First-principles data

## tetragonal Mo4CrFe3Pt8 in No. 123
r2SCAN results
maximum on-site magnetic moment: 3.33 μB
saturation magnetisation μ_0M_s: 0.35 T
modulus of the electron spin polarization P(EF): 40 %
energy advantage of parallel spin alignment over the best alternative arrangement: -127 meV per magnetic atom

## cubic Au3B7O13Cl in No. 219
r2SCAN results
maximum on-site magnetic moment: 0.55 μB
saturation magnetisation μ_0M_s: 0.00 T
energy advantage of parallel spin alignment over the best alternative arrangement: -25 meV per magnetic atom

## triclinic Fe4SnSe3S2 in No. 1
r²SCAN+rVV10 results
maximum on-site magnetic moment: 3.02 μB
saturation magnetisation μ_0M_s: 0.00 T

## layered perovskite Sr2IrO4
r2SCAN results
remark: the magnetic order is undecided
maximum on-site magnetic moment: 0.47 μB
saturation magnetisation μ_0M_s: 0.12 T
modulus of the electron spin polarization P(EF): 81 %
energy advantage of parallel spin alignment over the best alternative arrangement: 0.0 meV per magnetic atom
measured: ordered moment 0.36 μB (tetragonal layered perovskite, single crystal, for Ir, single-crystal neutron scattering), saturation moment per atom 0.02 μB (weak ferromagnetic moment from spin canting, approximate)

## monoclinic GeIrF8 in No. 5
r²SCAN+rVV10 results
remark: the magnetic order is undecided
maximum on-site magnetic moment: 0.44 μB
saturation magnetisation μ_0M_s: 0.00 T
energy advantage of parallel spin alignment over the best alternative arrangement: 0.0 meV per magnetic atom

## Sc5C3As in Cmcm
r2SCAN results
remark: the magnetic order is undecided
maximum on-site magnetic moment: 0.16 μB
saturation magnetisation μ_0M_s: 0.00 T
modulus of the electron spin polarization P(EF): 0.00 %
energy advantage of parallel spin alignment over the best alternative arrangement: -1 meV per magnetic atom

## Li7Nb2O9 in P-1
r2SCAN results
remark: the magnetic order is undecided
maximum on-site magnetic moment: 0.75 μB
saturation magnetisation μ_0M_s: 0.07 T
energy advantage of parallel spin alignment over the best alternative arrangement: 0.0 meV per magnetic atom

## cubic HfFe7Co8 in No. 221
r2SCAN results
maximum on-site magnetic moment: 3.13 μB
saturation magnetisation μ_0M_s: 2.10 T
modulus of the electron spin polarization P(EF): 21 %
energy advantage of parallel spin alignment over the best alternative arrangement: 152 meV per magnetic atom

## triclinic Na2FeAlMo2O10 in No. 1
r²SCAN+U results
maximum on-site magnetic moment: 3.88 μB
saturation magnetisation μ_0M_s: 0.00 T
energy advantage of parallel spin alignment over the best alternative arrangement: -95 meV per magnetic atom

## monoclinic CrZr2AsSe4 in No. 12
r²SCAN+rVV10 results
remark: the magnetic order is undecided
maximum on-site magnetic moment: 2.91 μB
saturation magnetisation μ_0M_s: 0.00 T
modulus of the electron spin polarization P(EF): 0.00 %
energy advantage of parallel spin alignment over the best alternative arrangement: -2 meV per magnetic atom

## TiMn in Pm-3m
r2SCAN results
remark: the magnetic order is undecided
maximum on-site magnetic moment: 2.53 μB
saturation magnetisation μ_0M_s: 0.40 T
modulus of the electron spin polarization P(EF): 76 %
energy advantage of parallel spin alignment over the best alternative arrangement: 1 meV per magnetic atom

## trigonal CuMgCrTe3 in No. 156
r²SCAN+rVV10 results
remark: the magnetic order is undecided
maximum on-site magnetic moment: 3.61 μB
modulus of the electron spin polarization P(EF): 58 %

## tetragonal Ba2Sr2MnFeWSbO12 in No. 77
r2SCAN results
maximum on-site magnetic moment: 3.97 μB
saturation magnetisation μ_0M_s: 0.00 T
energy advantage of parallel spin alignment over the best alternative arrangement: -144 meV per magnetic atom

## Zn2CrS4 in Fd-3m
r²SCAN+rVV10 results
maximum on-site magnetic moment: 2.12 μB
saturation magnetisation μ_0M_s: 0.19 T
modulus of the electron spin polarization P(EF): 100 %
energy advantage of parallel spin alignment over the best alternative arrangement: 23 meV per magnetic atom

## orthorhombic YBiCoS5 in No. 67
r²SCAN+rVV10 results
remark: the magnetic order is undecided
maximum on-site magnetic moment: 2.23 μB
saturation magnetisation μ_0M_s: 0.00 T
modulus of the electron spin polarization P(EF): 0.00 %

## tetragonal SrTiAsF in No. 129
r²SCAN+U results
remark: the magnetic order is undecided
maximum on-site magnetic moment: 1.44 μB
saturation magnetisation μ_0M_s: 0.29 T
modulus of the electron spin polarization P(EF): 97 %
energy advantage of parallel spin alignment over the best alternative arrangement: 0.1 meV per magnetic atom